Simulation summary

With Boltzmann equation in PET-MAD, on a structure that the potential relaxed and DFT didn't, we obtain for Cs3Ag2CuSi3Te9 (space group P213) (temperature: 300) an off-diagonal share of the lattice thermal conductivity at room temperature in an MLIP-based BTE calculation of 74.26 %, a Γ_4ph/Γ_total of heat-carrying modes (300 K, BTE, ML potential) of 10.3 %, a MFP below which phonons contribute 50% of κ_lat at room temperature (ML potential, BTE) of 6.8 nm, an a-axis lattice thermal conductivity at room temperature (BTE, machine-learned potential) of 0.16 W m⁻¹ K⁻¹, a MLIP-BTE κ_l ∥ b at room temperature of 0.16 W m⁻¹ K⁻¹ and a phonon thermal conductivity along the c axis at room temperature from the BTE with an ML potential of 0.16 W m⁻¹ K⁻¹.
With Boltzmann equation in PET-MAD, on a structure that the potential relaxed and DFT didn't, we obtain for Mg₃ZnO₄ (space group Pm3̄m) (temperature: 300) an off-diagonal share of the lattice thermal conductivity at room temperature in an MLIP-based BTE calculation of 3.44 %, a Γ_4ph/Γ_total of heat-carrying modes (300 K, BTE, ML potential) of 7.3 %, a MFP below which phonons contribute 50% of κ_lat at room temperature (ML potential, BTE) of 66.5 nm, an a-axis lattice thermal conductivity at room temperature (BTE, machine-learned potential) of 19.29 W m⁻¹ K⁻¹, a MLIP-BTE κ_l ∥ b at room temperature of 19.29 W m⁻¹ K⁻¹ and a phonon thermal conductivity along the c axis at room temperature from the BTE with an ML potential of 19.29 W m⁻¹ K⁻¹.
Calculations on Sr₂AuAs (space group Fm3̄m) (temperature: 300) with Boltzmann equation in PET-MAD, on a structure that the potential relaxed and DFT didn't yield an off-diagonal share of the lattice thermal conductivity at room temperature in an MLIP-based BTE calculation of 12.92 %, a Γ_4ph/Γ_total of heat-carrying modes (300 K, BTE, ML potential) of 11.9 %, a MFP below which phonons contribute 50% of κ_lat at room temperature (ML potential, BTE) of 3.6 nm, an a-axis lattice thermal conductivity at room temperature (BTE, machine-learned potential) of 1.13 W m⁻¹ K⁻¹, a MLIP-BTE κ_l ∥ b at room temperature of 1.13 W m⁻¹ K⁻¹ and a phonon thermal conductivity along the c axis at room temperature from the BTE with an ML potential of 1.13 W m⁻¹ K⁻¹.
With Boltzmann equation in PET-MAD, on a structure that the potential relaxed and DFT didn't, we obtain for Pt2GeP2S (space group Pm) (temperature: 300) an off-diagonal share of the lattice thermal conductivity at room temperature in an MLIP-based BTE calculation of 0.16 %, a Γ_4ph/Γ_total of heat-carrying modes (300 K, BTE, ML potential) of 3.3 %, a MFP below which phonons contribute 50% of κ_lat at room temperature (ML potential, BTE) of 175.6 nm, an a-axis lattice thermal conductivity at room temperature (BTE, machine-learned potential) of 31.02 W m⁻¹ K⁻¹, a MLIP-BTE κ_l ∥ b at room temperature of 40.93 W m⁻¹ K⁻¹ and a phonon thermal conductivity along the c axis at room temperature from the BTE with an ML potential of 32.40 W m⁻¹ K⁻¹.
With Boltzmann equation in PET-MAD, on a structure that the potential relaxed and DFT didn't, we obtain for GaAl2AsSe3 (space group Pmm2) (temperature: 300) an off-diagonal share of the lattice thermal conductivity at room temperature in an MLIP-based BTE calculation of 0.54 %, a Γ_4ph/Γ_total of heat-carrying modes (300 K, BTE, ML potential) of 11.4 %, a MFP below which phonons contribute 50% of κ_lat at room temperature (ML potential, BTE) of 80.5 nm, an a-axis lattice thermal conductivity at room temperature (BTE, machine-learned potential) of 16.60 W m⁻¹ K⁻¹, a MLIP-BTE κ_l ∥ b at room temperature of 7.96 W m⁻¹ K⁻¹ and a phonon thermal conductivity along the c axis at room temperature from the BTE with an ML potential of 8.61 W m⁻¹ K⁻¹.
With Boltzmann equation in PET-MAD, on a structure that the potential relaxed and DFT didn't, we obtain for BaSn7S8 (space group Cm) (temperature: 300) an off-diagonal share of the lattice thermal conductivity at room temperature in an MLIP-based BTE calculation of 20.58 %, a Γ_4ph/Γ_total of heat-carrying modes (300 K, BTE, ML potential) of 11.6 %, a MFP below which phonons contribute 50% of κ_lat at room temperature (ML potential, BTE) of 15.1 nm, an a-axis lattice thermal conductivity at room temperature (BTE, machine-learned potential) of 1.07 W m⁻¹ K⁻¹, a MLIP-BTE κ_l ∥ b at room temperature of 1.39 W m⁻¹ K⁻¹ and a phonon thermal conductivity along the c axis at room temperature from the BTE with an ML potential of 0.53 W m⁻¹ K⁻¹.
Calculations on LiIrMo₃O₈ (space group P6₃mc) (temperature: 300) with Boltzmann equation in PET-MAD, on a structure that the potential relaxed and DFT didn't yield an off-diagonal share of the lattice thermal conductivity at room temperature in an MLIP-based BTE calculation of 1.40 %, a Γ_4ph/Γ_total of heat-carrying modes (300 K, BTE, ML potential) of 2.5 %, a MFP below which phonons contribute 50% of κ_lat at room temperature (ML potential, BTE) of 99.9 nm, an a-axis lattice thermal conductivity at room temperature (BTE, machine-learned potential) of 20.24 W m⁻¹ K⁻¹, a MLIP-BTE κ_l ∥ b at room temperature of 20.24 W m⁻¹ K⁻¹ and a phonon thermal conductivity along the c axis at room temperature from the BTE with an ML potential of 14.38 W m⁻¹ K⁻¹.
With Boltzmann equation in PET-MAD, on a structure that the potential relaxed and DFT didn't, we obtain for Pd₃Pt₃TeSe₄S (space group P4₂) (temperature: 300) an off-diagonal share of the lattice thermal conductivity at room temperature in an MLIP-based BTE calculation of 5.08 %, a Γ_4ph/Γ_total of heat-carrying modes (300 K, BTE, ML potential) of 10.5 %, a MFP below which phonons contribute 50% of κ_lat at room temperature (ML potential, BTE) of 88.1 nm, an a-axis lattice thermal conductivity at room temperature (BTE, machine-learned potential) of 4.01 W m⁻¹ K⁻¹, a MLIP-BTE κ_l ∥ b at room temperature of 4.01 W m⁻¹ K⁻¹ and a phonon thermal conductivity along the c axis at room temperature from the BTE with an ML potential of 3.68 W m⁻¹ K⁻¹.
With Boltzmann equation in PET-OMat, on a structure that the potential relaxed and DFT didn't, we obtain for Cr₂MoO₆ (space group P4₂/mnm) (temperature: 300) an off-diagonal share of the lattice thermal conductivity at room temperature in an MLIP-based BTE calculation of 1.55 %, a Γ_4ph/Γ_total of heat-carrying modes (300 K, BTE, ML potential) of 2.4 %, a MFP below which phonons contribute 50% of κ_lat at room temperature (ML potential, BTE) of 85.8 nm, an a-axis lattice thermal conductivity at room temperature (BTE, machine-learned potential) of 23.97 W m⁻¹ K⁻¹, a MLIP-BTE κ_l ∥ b at room temperature of 23.97 W m⁻¹ K⁻¹ and a phonon thermal conductivity along the c axis at room temperature from the BTE with an ML potential of 31.20 W m⁻¹ K⁻¹.
Calculations on germanium(IV) oxide (space group C2/m) (temperature: 300) with Boltzmann equation in PET-MAD, on a structure that the potential relaxed and DFT didn't yield an off-diagonal share of the lattice thermal conductivity at room temperature in an MLIP-based BTE calculation of 1.32 %, a Γ_4ph/Γ_total of heat-carrying modes (300 K, BTE, ML potential) of 2.2 %, a MFP below which phonons contribute 50% of κ_lat at room temperature (ML potential, BTE) of 74.5 nm, an a-axis lattice thermal conductivity at room temperature (BTE, machine-learned potential) of 24.63 W m⁻¹ K⁻¹, a MLIP-BTE κ_l ∥ b at room temperature of 45.90 W m⁻¹ K⁻¹ and a phonon thermal conductivity along the c axis at room temperature from the BTE with an ML potential of 23.24 W m⁻¹ K⁻¹. Experimentally, GeO2 (P42/mnm) has a thermal conductivity of 52.9 W/(m K) (film, 1100 nm, along c, 300 K, time-domain thermoreflectance).
Calculations on LiInSi (space group F4̄3m) (temperature: 300) with Boltzmann equation in PET-MAD, on a structure that the potential relaxed and DFT didn't yield an off-diagonal share of the lattice thermal conductivity at room temperature in an MLIP-based BTE calculation of 0.80 %, a Γ_4ph/Γ_total of heat-carrying modes (300 K, BTE, ML potential) of 8.3 %, a MFP below which phonons contribute 50% of κ_lat at room temperature (ML potential, BTE) of 109.7 nm, an a-axis lattice thermal conductivity at room temperature (BTE, machine-learned potential) of 10.60 W m⁻¹ K⁻¹, a MLIP-BTE κ_l ∥ b at room temperature of 10.60 W m⁻¹ K⁻¹ and a phonon thermal conductivity along the c axis at room temperature from the BTE with an ML potential of 10.60 W m⁻¹ K⁻¹.
Calculations on SrMgZnTeO₆ (space group P3̄) (temperature: 300) with Boltzmann equation in PET-MAD, on a structure that the potential relaxed and DFT didn't yield an off-diagonal share of the lattice thermal conductivity at room temperature in an MLIP-based BTE calculation of 11.79 %, a Γ_4ph/Γ_total of heat-carrying modes (300 K, BTE, ML potential) of 10.0 %, a MFP below which phonons contribute 50% of κ_lat at room temperature (ML potential, BTE) of 17.9 nm, an a-axis lattice thermal conductivity at room temperature (BTE, machine-learned potential) of 3.68 W m⁻¹ K⁻¹, a MLIP-BTE κ_l ∥ b at room temperature of 3.68 W m⁻¹ K⁻¹ and a phonon thermal conductivity along the c axis at room temperature from the BTE with an ML potential of 2.10 W m⁻¹ K⁻¹.
Calculations on NaTaO₂ (space group P6₃/mmc) (temperature: 300) with Boltzmann equation in PET-MAD, on a structure that the potential relaxed and DFT didn't yield an off-diagonal share of the lattice thermal conductivity at room temperature in an MLIP-based BTE calculation of 0.00 %, a Γ_4ph/Γ_total of heat-carrying modes (300 K, BTE, ML potential) of 7.0 %, a MFP below which phonons contribute 50% of κ_lat at room temperature (ML potential, BTE) of 66.8 nm, an a-axis lattice thermal conductivity at room temperature (BTE, machine-learned potential) of 63.65 W m⁻¹ K⁻¹, a MLIP-BTE κ_l ∥ b at room temperature of 63.65 W m⁻¹ K⁻¹ and a phonon thermal conductivity along the c axis at room temperature from the BTE with an ML potential of 8.55 W m⁻¹ K⁻¹.
With Boltzmann equation in PET-MAD, on a structure that the potential relaxed and DFT didn't, we obtain for delafossite CuRhO₂ (temperature: 300) an off-diagonal share of the lattice thermal conductivity at room temperature in an MLIP-based BTE calculation of 0.25 %, a Γ_4ph/Γ_total of heat-carrying modes (300 K, BTE, ML potential) of 24.4 %, a MFP below which phonons contribute 50% of κ_lat at room temperature (ML potential, BTE) of 53.7 nm, an a-axis lattice thermal conductivity at room temperature (BTE, machine-learned potential) of 45.33 W m⁻¹ K⁻¹, a MLIP-BTE κ_l ∥ b at room temperature of 45.33 W m⁻¹ K⁻¹ and a phonon thermal conductivity along the c axis at room temperature from the BTE with an ML potential of 49.82 W m⁻¹ K⁻¹.
With Boltzmann equation in PET-MAD, on a structure that the potential relaxed and DFT didn't, we obtain for Cs₆CdTl₆Pb₆ (space group R3̄) (temperature: 300) an off-diagonal share of the lattice thermal conductivity at room temperature in an MLIP-based BTE calculation of 34.60 %, a Γ_4ph/Γ_total of heat-carrying modes (300 K, BTE, ML potential) of 13.2 %, a MFP below which phonons contribute 50% of κ_lat at room temperature (ML potential, BTE) of 22.0 nm, an a-axis lattice thermal conductivity at room temperature (BTE, machine-learned potential) of 0.19 W m⁻¹ K⁻¹, a MLIP-BTE κ_l ∥ b at room temperature of 0.19 W m⁻¹ K⁻¹ and a phonon thermal conductivity along the c axis at room temperature from the BTE with an ML potential of 0.20 W m⁻¹ K⁻¹.
With Boltzmann equation in PET-MAD, on a structure that the potential relaxed and DFT didn't, we obtain for PbBiTeI₃ (space group P2₁/m) (temperature: 300) an off-diagonal share of the lattice thermal conductivity at room temperature in an MLIP-based BTE calculation of 9.00 %, a Γ_4ph/Γ_total of heat-carrying modes (300 K, BTE, ML potential) of 13.0 %, a MFP below which phonons contribute 50% of κ_lat at room temperature (ML potential, BTE) of 17.6 nm, an a-axis lattice thermal conductivity at room temperature (BTE, machine-learned potential) of 0.72 W m⁻¹ K⁻¹, a MLIP-BTE κ_l ∥ b at room temperature of 1.41 W m⁻¹ K⁻¹ and a phonon thermal conductivity along the c axis at room temperature from the BTE with an ML potential of 0.19 W m⁻¹ K⁻¹.
Calculations on ScAlTeO6 (space group P42nm) (temperature: 300) with Boltzmann equation in PET-MAD, on a structure that the potential relaxed and DFT didn't yield an off-diagonal share of the lattice thermal conductivity at room temperature in an MLIP-based BTE calculation of 2.70 %, a Γ_4ph/Γ_total of heat-carrying modes (300 K, BTE, ML potential) of 2.6 %, a MFP below which phonons contribute 50% of κ_lat at room temperature (ML potential, BTE) of 46.6 nm, an a-axis lattice thermal conductivity at room temperature (BTE, machine-learned potential) of 16.34 W m⁻¹ K⁻¹, a MLIP-BTE κ_l ∥ b at room temperature of 16.34 W m⁻¹ K⁻¹ and a phonon thermal conductivity along the c axis at room temperature from the BTE with an ML potential of 14.86 W m⁻¹ K⁻¹.
Calculations on LiAlSi₃As₂ (space group R3m) (temperature: 300) with Boltzmann equation in PET-MAD, on a structure that the potential relaxed and DFT didn't yield an off-diagonal share of the lattice thermal conductivity at room temperature in an MLIP-based BTE calculation of 1.51 %, a Γ_4ph/Γ_total of heat-carrying modes (300 K, BTE, ML potential) of 7.4 %, a MFP below which phonons contribute 50% of κ_lat at room temperature (ML potential, BTE) of 109.8 nm, an a-axis lattice thermal conductivity at room temperature (BTE, machine-learned potential) of 32.41 W m⁻¹ K⁻¹, a MLIP-BTE κ_l ∥ b at room temperature of 32.41 W m⁻¹ K⁻¹ and a phonon thermal conductivity along the c axis at room temperature from the BTE with an ML potential of 8.05 W m⁻¹ K⁻¹.
With Boltzmann equation in PET-MAD, on a structure that the potential relaxed and DFT didn't, we obtain for Zn₃MoN₄ (space group P4̄3m) (temperature: 300) an off-diagonal share of the lattice thermal conductivity at room temperature in an MLIP-based BTE calculation of 1.00 %, a Γ_4ph/Γ_total of heat-carrying modes (300 K, BTE, ML potential) of 8.0 %, a MFP below which phonons contribute 50% of κ_lat at room temperature (ML potential, BTE) of 213.7 nm, an a-axis lattice thermal conductivity at room temperature (BTE, machine-learned potential) of 45.01 W m⁻¹ K⁻¹, a MLIP-BTE κ_l ∥ b at room temperature of 45.01 W m⁻¹ K⁻¹ and a phonon thermal conductivity along the c axis at room temperature from the BTE with an ML potential of 45.01 W m⁻¹ K⁻¹.
With Boltzmann equation in PET-MAD, on a structure that the potential relaxed and DFT didn't, we obtain for PtSe (space group P4₂/m) (temperature: 300) an off-diagonal share of the lattice thermal conductivity at room temperature in an MLIP-based BTE calculation of 0.58 %, a Γ_4ph/Γ_total of heat-carrying modes (300 K, BTE, ML potential) of 8.2 %, a MFP below which phonons contribute 50% of κ_lat at room temperature (ML potential, BTE) of 222.9 nm, an a-axis lattice thermal conductivity at room temperature (BTE, machine-learned potential) of 21.95 W m⁻¹ K⁻¹, a MLIP-BTE κ_l ∥ b at room temperature of 21.95 W m⁻¹ K⁻¹ and a phonon thermal conductivity along the c axis at room temperature from the BTE with an ML potential of 18.27 W m⁻¹ K⁻¹.
Calculations on SnGe₃O₈ (space group Cmmm) (temperature: 300) with Boltzmann equation in PET-MAD, on a structure that the potential relaxed and DFT didn't yield an off-diagonal share of the lattice thermal conductivity at room temperature in an MLIP-based BTE calculation of 1.56 %, a Γ_4ph/Γ_total of heat-carrying modes (300 K, BTE, ML potential) of 3.3 %, a MFP below which phonons contribute 50% of κ_lat at room temperature (ML potential, BTE) of 55.2 nm, an a-axis lattice thermal conductivity at room temperature (BTE, machine-learned potential) of 22.30 W m⁻¹ K⁻¹, a MLIP-BTE κ_l ∥ b at room temperature of 25.50 W m⁻¹ K⁻¹ and a phonon thermal conductivity along the c axis at room temperature from the BTE with an ML potential of 35.31 W m⁻¹ K⁻¹.
Calculations on HfW₃O₈ (space group P3m1) (temperature: 300) with Boltzmann equation in PET-MAD, on a structure that the potential relaxed and DFT didn't yield an off-diagonal share of the lattice thermal conductivity at room temperature in an MLIP-based BTE calculation of 1.25 %, a Γ_4ph/Γ_total of heat-carrying modes (300 K, BTE, ML potential) of 2.7 %, a MFP below which phonons contribute 50% of κ_lat at room temperature (ML potential, BTE) of 80.3 nm, an a-axis lattice thermal conductivity at room temperature (BTE, machine-learned potential) of 15.97 W m⁻¹ K⁻¹, a MLIP-BTE κ_l ∥ b at room temperature of 15.97 W m⁻¹ K⁻¹ and a phonon thermal conductivity along the c axis at room temperature from the BTE with an ML potential of 11.30 W m⁻¹ K⁻¹.
Calculations on cadmium germanium nitride (space group I4̄2d) (temperature: 300) with Boltzmann equation in PET-MAD, on a structure that the potential relaxed and DFT didn't yield an off-diagonal share of the lattice thermal conductivity at room temperature in an MLIP-based BTE calculation of 0.71 %, a Γ_4ph/Γ_total of heat-carrying modes (300 K, BTE, ML potential) of 4.5 %, a MFP below which phonons contribute 50% of κ_lat at room temperature (ML potential, BTE) of 285.5 nm, an a-axis lattice thermal conductivity at room temperature (BTE, machine-learned potential) of 26.82 W m⁻¹ K⁻¹, a MLIP-BTE κ_l ∥ b at room temperature of 26.82 W m⁻¹ K⁻¹ and a phonon thermal conductivity along the c axis at room temperature from the BTE with an ML potential of 23.36 W m⁻¹ K⁻¹.
Calculations on CuAuGa₂Te₄ (space group I4̄) (temperature: 300) with Boltzmann equation in PET-MAD, on a structure that the potential relaxed and DFT didn't yield an off-diagonal share of the lattice thermal conductivity at room temperature in an MLIP-based BTE calculation of 16.13 %, a Γ_4ph/Γ_total of heat-carrying modes (300 K, BTE, ML potential) of 20.7 %, a MFP below which phonons contribute 50% of κ_lat at room temperature (ML potential, BTE) of 6.6 nm, an a-axis lattice thermal conductivity at room temperature (BTE, machine-learned potential) of 0.74 W m⁻¹ K⁻¹, a MLIP-BTE κ_l ∥ b at room temperature of 0.74 W m⁻¹ K⁻¹ and a phonon thermal conductivity along the c axis at room temperature from the BTE with an ML potential of 0.61 W m⁻¹ K⁻¹.
With Boltzmann equation in PET-MAD, on a structure that the potential relaxed and DFT didn't, we obtain for HgGa2GeAs4 (space group I-42m) (temperature: 300, grain: 50) an off-diagonal share of the lattice thermal conductivity at room temperature in an MLIP-based BTE calculation of 1.28 %, a Γ_4ph/Γ_total of heat-carrying modes (300 K, BTE, ML potential) of 13.6 %, a MFP below which phonons contribute 50% of κ_lat at room temperature (ML potential, BTE) of 87.3 nm, an a-axis lattice thermal conductivity at room temperature (BTE, machine-learned potential) of 7.39 W m⁻¹ K⁻¹, a MLIP-BTE κ_l ∥ b at room temperature of 7.39 W m⁻¹ K⁻¹ and a phonon thermal conductivity along the c axis at room temperature from the BTE with an ML potential of 6.59 W m⁻¹ K⁻¹.
Calculations on Ba₄Ru₂O₉ (space group P6₃/mmc) (temperature: 300) with Boltzmann equation in PET-MAD, on a structure that the potential relaxed and DFT didn't yield an off-diagonal share of the lattice thermal conductivity at room temperature in an MLIP-based BTE calculation of 21.72 %, a Γ_4ph/Γ_total of heat-carrying modes (300 K, BTE, ML potential) of 11.2 %, a MFP below which phonons contribute 50% of κ_lat at room temperature (ML potential, BTE) of 7.6 nm, an a-axis lattice thermal conductivity at room temperature (BTE, machine-learned potential) of 1.24 W m⁻¹ K⁻¹, a MLIP-BTE κ_l ∥ b at room temperature of 1.24 W m⁻¹ K⁻¹ and a phonon thermal conductivity along the c axis at room temperature from the BTE with an ML potential of 0.97 W m⁻¹ K⁻¹.
Calculations on LaBiThO₂ (space group I4mm) (temperature: 300) with Boltzmann equation in PET-MAD, on a structure that the potential relaxed and DFT didn't yield an off-diagonal share of the lattice thermal conductivity at room temperature in an MLIP-based BTE calculation of 1.00 %, a Γ_4ph/Γ_total of heat-carrying modes (300 K, BTE, ML potential) of 11.0 %, a MFP below which phonons contribute 50% of κ_lat at room temperature (ML potential, BTE) of 28.1 nm, an a-axis lattice thermal conductivity at room temperature (BTE, machine-learned potential) of 8.72 W m⁻¹ K⁻¹, a MLIP-BTE κ_l ∥ b at room temperature of 8.72 W m⁻¹ K⁻¹ and a phonon thermal conductivity along the c axis at room temperature from the BTE with an ML potential of 2.98 W m⁻¹ K⁻¹.
Calculations on Ag₂ZnO₄ (space group C2/m) (temperature: 300) with Boltzmann equation in PET-MAD, on a structure that the potential relaxed and DFT didn't yield an off-diagonal share of the lattice thermal conductivity at room temperature in an MLIP-based BTE calculation of 5.00 %, a Γ_4ph/Γ_total of heat-carrying modes (300 K, BTE, ML potential) of 11.0 %, a MFP below which phonons contribute 50% of κ_lat at room temperature (ML potential, BTE) of 35.0 nm, an a-axis lattice thermal conductivity at room temperature (BTE, machine-learned potential) of 5.73 W m⁻¹ K⁻¹, a MLIP-BTE κ_l ∥ b at room temperature of 9.41 W m⁻¹ K⁻¹ and a phonon thermal conductivity along the c axis at room temperature from the BTE with an ML potential of 9.03 W m⁻¹ K⁻¹.
Calculations on lanthanum tungsten nitride (space group R3c) (temperature: 300) with Boltzmann equation in PET-MAD, on a structure that the potential relaxed and DFT didn't yield an off-diagonal share of the lattice thermal conductivity at room temperature in an MLIP-based BTE calculation of 4.84 %, a Γ_4ph/Γ_total of heat-carrying modes (300 K, BTE, ML potential) of 5.4 %, a MFP below which phonons contribute 50% of κ_lat at room temperature (ML potential, BTE) of 35.8 nm, an a-axis lattice thermal conductivity at room temperature (BTE, machine-learned potential) of 9.72 W m⁻¹ K⁻¹, a MLIP-BTE κ_l ∥ b at room temperature of 9.72 W m⁻¹ K⁻¹ and a phonon thermal conductivity along the c axis at room temperature from the BTE with an ML potential of 8.39 W m⁻¹ K⁻¹.
Calculations on HgCd3Sb3As2P3 (space group P21) (temperature: 300) with Boltzmann equation in PET-MAD, on a structure that the potential relaxed and DFT didn't yield an off-diagonal share of the lattice thermal conductivity at room temperature in an MLIP-based BTE calculation of 9.08 %, a Γ_4ph/Γ_total of heat-carrying modes (300 K, BTE, ML potential) of 11.7 %, a MFP below which phonons contribute 50% of κ_lat at room temperature (ML potential, BTE) of 61.2 nm, an a-axis lattice thermal conductivity at room temperature (BTE, machine-learned potential) of 1.01 W m⁻¹ K⁻¹, a MLIP-BTE κ_l ∥ b at room temperature of 0.88 W m⁻¹ K⁻¹ and a phonon thermal conductivity along the c axis at room temperature from the BTE with an ML potential of 1.08 W m⁻¹ K⁻¹.
Calculations on MgAl₄As₄Se (space group I4̄) (temperature: 300) with Boltzmann equation in PET-MAD, on a structure that the potential relaxed and DFT didn't yield an off-diagonal share of the lattice thermal conductivity at room temperature in an MLIP-based BTE calculation of 0.43 %, a Γ_4ph/Γ_total of heat-carrying modes (300 K, BTE, ML potential) of 9.0 %, a MFP below which phonons contribute 50% of κ_lat at room temperature (ML potential, BTE) of 261.7 nm, an a-axis lattice thermal conductivity at room temperature (BTE, machine-learned potential) of 26.79 W m⁻¹ K⁻¹, a MLIP-BTE κ_l ∥ b at room temperature of 26.79 W m⁻¹ K⁻¹ and a phonon thermal conductivity along the c axis at room temperature from the BTE with an ML potential of 25.64 W m⁻¹ K⁻¹.
Calculations on VRuP (space group F4̄3m) (temperature: 300) with Boltzmann equation in PET-MAD, on a structure that the potential relaxed and DFT didn't yield an off-diagonal share of the lattice thermal conductivity at room temperature in an MLIP-based BTE calculation of 0.00 %, a Γ_4ph/Γ_total of heat-carrying modes (300 K, BTE, ML potential) of 5.0 %, a MFP below which phonons contribute 50% of κ_lat at room temperature (ML potential, BTE) of 56.4 nm, an a-axis lattice thermal conductivity at room temperature (BTE, machine-learned potential) of 48.94 W m⁻¹ K⁻¹, a MLIP-BTE κ_l ∥ b at room temperature of 48.94 W m⁻¹ K⁻¹ and a phonon thermal conductivity along the c axis at room temperature from the BTE with an ML potential of 48.94 W m⁻¹ K⁻¹.